First-principles data

crystal & symmetry & case & method & result & experiment \\
\hline
Pd$_{9}$Te$_{4}$ & P2$_{1}$/c, no. 14 & (0 1 1)-oriented surface & r²SCAN & work function 4.68 eV & - \\
CdZn$_{2}$O$_{3}$ & Cc, no. 9 & - & HSE & computed least direct gap 1.73 eV & - \\
Y2SbSe & R-3m & - & r²SCAN & ratio of the second-greatest to the greatest of the three principal plasma energies 0.94; share of sunlight that a flat surface absorbs 58 %; transmittance of daylight through a film 10 nm thick 54 %; plasmonic quality −ε1/ε2 at 633 nm 0.00; reflectance at 633 nm 24 %; contrast of the reflectance between polarisations at 633 nm 1 points & - \\
C11b FeAl$_{2}$ & - & - & r²SCAN & formation energy -0.26 eV per atom & FeAl2 (P-1): formation enthalpy -18.9 kcal/mol (298 K) \\
CuAlTeS & I2$_{1}$2$_{1}$2$_{1}$, no. 24 & - & r2SCAN with the gap of HSE06, with independent particles & highest principal refractive index at 1310 nm 2.67 & - \\
Sc2Rh3Ge5 & Cmc21 & - & r²SCAN & density 7.70 g/cm³; energy above competing phases 43 meV/atom; cohesive energy 5.10 eV/atom; states at Fermi level 0.35 per eV per atom & - \\
orthorhombic perovskite terbium orthoferrite & - & - & r2SCAN+U & bulk modulus 196 GPa & bulk modulus 181 GPa (orthorhombic perovskite, powder, synchrotron XRD in diamond anvil cell) \\
HfFeAl & Cmcm, no. 63 & (0 0 1)-oriented surface & r²SCAN & surface energy 2.08 J/m² & - \\